{"formula": "Al₆As₅P", "sg": "P31m, No. 157", "xc": "PET-OMat-S (machine-learned potential)", "atomic volume [A^3/atom]": 23}
{"formula": "GaInSSe", "sg": "R3m, No. 160", "xc": "SevenNet-0+D3(BJ) (machine-learned potential)", "atomic volume [A^3/atom]": 26}
{"formula": "PdTaNbS6", "sg": "Cm", "xc": "PBE+D3(BJ)", "atomic volume [A^3/atom]": 19}
{"formula": "MnCdTe₂", "sg": "P3m1, No. 156", "xc": "PBEsol", "remark": "not the ground state", "atomic volume [A^3/atom]": 32}
{"formula": "Co2LiCuO8", "sg": "Immm", "xc": "PBEsol", "atomic volume [A^3/atom]": 9}
{"formula": "InAl₃Se₄", "sg": "P1, No. 1", "xc": "r2SCAN+D3(BJ)", "atomic volume [A^3/atom]": 26}
{"formula": "Bi4Te3", "sg": "C2/m", "experimental value": "Bi4Te3 (R-3m): volume 34.22 Å³/atom (diffraction)", "xc": "PBE+D3(BJ)", "atomic volume [A^3/atom]": 34}
{"formula": "HfSn3O8", "sg": "P3m1", "xc": "MACE-MPA-0 (machine-learned potential)", "atomic volume [A^3/atom]": 30}